Compound	Symmetry	Case	Functional	Result	lab value
BeGeP2	I-42d, #122	-	the study of doping limits (r²SCAN, against HSE06's band edges)	n-type Fermi-level pinning position below the conduction band edge -0.196 eV; E_F − E_V at the p-type doping limit -0.16 eV	-
Gd2Mo4O15(1 -1 0) slab	P-1, #2	-	PET-MAD	E_ads(CH4, molecular) (MLIP energies and geometries) -0.53 eV	-
Cu6Ge(21-31) slab	R-3, #148	-	DFT (r2SCAN)	surface energy γ 1.28 J/m²	-
La3Ir2	R-3	-	DFT (r2SCAN)	bulk modulus 68 GPa	-
Nb2AlB6	P6/mmm, #191	-	r²SCAN+rVV10	E_form -0.53 eV per atom	-
Cu3SbSe4	I-42m	-	DFT (r2SCAN)	V/N 22.6 Å³/atom	volume = 22.59 Å³/atom (diffraction)
Sb8Se9S3	P-1, #2	interstitial H atom	the study of a defect in DD-RSH-CAM (with r²SCAN+rVV10's lattice and size correction)	E_f(H_i⁺) at the VBM (DD-RSH-CAM, relative to H2 gas) -0.03 eV	-
LaSc3Te6	P21/m, #11	-	DFT (r2SCAN)	V/N 30.5 Å³/atom	-